A Ni_Sn^× center in Ni2AuSn (Fm-3m) (cell size N_atoms = 32) was studied in GGA-PBEsol, where its mean outward displacement of first-shell atoms from the defect site equals -0.033 Å and its largest displacement magnitude among host-lattice atoms equals 0.081 Å. a (100)-oriented GaAl5As6 surface (C2/m) (slab thickness = 13.4 Å) was studied in r²SCAN, where its calculated bandgap equals 0.00 eV. Within LDA, a (110)-oriented Fe3NiB2 surface (Fmm2) (slab thickness = 7.2 Å) is found to have a net spin moment of 1.03 μB per atom. ordered AlAs0.5Sb0.5 (Cm) was studied in HSE06@PBE, where its calculated bandgap equals 1.67 eV. A Hf_Zr center in CoZrP2 (P4/nmm) (12.5% Hf doping) was studied in GGA-PBE, where its DOS near EF (about ±0.4 eV) equals 0.619 states/eV per atom. Within GGA-PBEsol, a (0001)-oriented D019 WCo3 surface (slab thickness = 6.1 Å) is found to have a WF of 5.21 eV. Al3AsSb2 (P3m1) was studied in GGA-PBE, where its cell volume per atom equals 28.0 A^3/atom. lithium manganese phosphate (I-4) was studied in GGA-PBEsol, where its cell volume per atom equals 12.4 A^3/atom. Measurements on LiMnPO4 (Pnma) find a volume of 10.81 Å³/atom (diffraction). La substituting for Sr in a sheet of Sr2CuO2I2 (25% La) was studied in GGA-PBE, where its DOS near EF (about ±0.4 eV) equals 0.093 states/eV per atom. Within GGA-PBEsol, a neutral Se vacancy (site 3 of 4) in a sheet of BiSb3Se4Te2 (20-atom cell) is found to have a thickness between the outermost atoms of 7.113 Å, a mean outward displacement of first-shell atoms from the defect site of -0.058 Å and a largest displacement magnitude among host-lattice atoms of 0.144 Å. Within PBE+D3(BJ), a sheet of CdHgPCl (R3m) (1 layer) is found to have a cleavage energy of 0.24 J m⁻². Hf2ZrCN2 (Pm) was studied in PET-OMat-S (machine-learned potential), where its cell volume per atom equals 12.1 A^3/atom. A sheet of BiSbS3 was studied in vdW-DF-cx, where its E_vac − E_VBM equals 6.02 eV. The (001) surface of rock-salt CaSe (Fm-3m) (14.7 Å film) was studied in PBE+D3, where its E_vac − E_VBM equals 4.88 eV. Within HSE06, a two-dimensional (2D) nanosheet of lead(II) sulfide is found to have an E_vac − E_VBM of 4.68 eV. Within r²SCAN, a (101)-oriented Th2Al surface (I4/mcm) (slab thickness = 6.7 Å) is found to have a nearest-neighbor distance averaged over all atoms of 3.047 Å, a slab thickness between the outermost nuclei of 5.086 Å and a min. internuclear distance of 2.840 Å. The (010) surface of Fe3Co (Cmmm) (7.9 Å film) was studied in MACE-MPA-0 (machine-learned potential), where its surface formation energy equals 2.44 J m⁻². a (110)-oriented chalcopyrite zinc tin antimonide surface (slab thickness = 6.7 Å) was studied in GGA-PBEsol, where its WF equals 4.72 eV. Within HSE06, 2H delafossite silver aluminate is found to have a calculated largest spacing between adjacent energy levels near the Fermi level of 2.972 eV and a calculated energy gap between occupied and unoccupied states of 2.972 eV. Experimentally, AgAlO2 (β, cristobalite type) has a band gap of 2.83 eV. Within PBE+D3(BJ), the (010) surface of Ge2N2O (Cmc21) (11.7 Å film) is found to have a calculated Eg (direct) of 1.747 eV. Within WC, a Zr_Ti center in Ti2CuAl (Cmmm) (25% Zr doping) is found to have a DOS near EF (about ±0.4 eV) of 0.926 states/eV per atom. a (11-20)-oriented Cd4As2S surface (P3m1) (slab thickness = 11.1 Å) was studied in PET-OMat-S (machine-learned potential), where its surface formation energy equals 0.16 J m⁻². A neutral Si vacancy in SiC7 (P-42m) (under +0.8% of biaxial strain in the (001) plane, 32-atom cell) was studied in PW91, where its calculated largest spacing between adjacent energy levels near the Fermi level equals 0.686 eV and its calculated energy gap between occupied and unoccupied states equals 0.000 eV. A C_N center in gallium nitride (Cmc21) (25% C-doped, under +1.2% (11-20) epitaxial strain) was studied in LDA, where its cell length a equals 3.139 Å, its lattice parameter b equals 5.531 Å, its cell length c equals 5.206 Å, its mean dopant-site bond length (CN = 4) equals 1.978 Å and its relative change in volume per atom equals 0.203 %. Within PBE+D3(BJ), a sheet of HfSnS4 (C2/m) (2 layers) is found to have an E_vac − E_CBM of 6.20 eV. a (110)-oriented PtPdNi2 surface (Pmmm) (slab thickness = 4.3 Å) was studied in EAM (force field), where its surface formation energy equals 2.00 J m⁻². a (10-10)-oriented hcp silver surface (P63/mmc) (slab thickness = 7.4 Å) was studied in EAM (force field), where its surface formation energy equals 0.66 J m⁻². When Ag (Fm-3m) is measured, the mean surface energy is 1.14 J/m² (crystal-vapor). Within GGA-PBE, ScAlN2 (C2/m) is found to have a cell length a of 13.46 Å, a lattice parameter b of 3.033 Å, a cell length c of 6.043 Å, a density of 4.142 g/cc, a nearest-neighbor distance averaged over all atoms of 2.097 Å and an angle between the a and c axes of the conventional cell of 103.0 °. Within PBE+D3(BJ), the (11-20) surface of wurtzite ZnS (P63mc) (3.8 Å film) is found to have an E_vac − E_VBM of 6.33 eV. In experiments on ZnS (phase not stated), the ionisation energy is 7.5 eV. Within PBE+D3(BJ), a two-dimensional (2D) nanosheet of yttrium chloride (C2/m) (2-layer slab) (remark: doubtful) is found to have a CBM effective mass of 1.42 m₀. Within PET-OMat-S (machine-learned potential), a V_N^× center (site 1 of 2) in β-silicon nitride (Si-rich limit, 28-atom supercell) is found to have a defect formation energy of 2.90 eV. a (010)-oriented HfRuTiN3 surface (Imm2) (slab thickness = 4.1 Å) was studied in GGA-PBEsol, where its surface formation energy equals 1.56 J m⁻².